Computed values

## 2H-tungsten diselenide in #194
LDA results
calculated max. energy gap near EF: 0.857 eV
calculated HOMO-LUMO gap: 0.857 eV
experiment: band gap 1.2 eV (2H)

## BiSb₃Se₃Te₃ in #1, Cd atom occupying a Sb lattice site (Cd_Sb) (next to 2 Se and 4 Te), 1 of 9 replaced
PBEsol+D3 results
calculated max. energy gap near EF: 0.467 eV
calculated HOMO-LUMO gap: 0.000 eV

## ZrPI, Te atom occupying an I lattice site (Te_I) in a sheet, 25% Te doping
PBE results
calculated max. energy gap near EF: 1.138 eV
calculated HOMO-LUMO gap: 0.000 eV

## Cu2GaInO4 in P-3m1
HSE06 results
calculated max. energy gap near EF: 1.951 eV
calculated HOMO-LUMO gap: 1.951 eV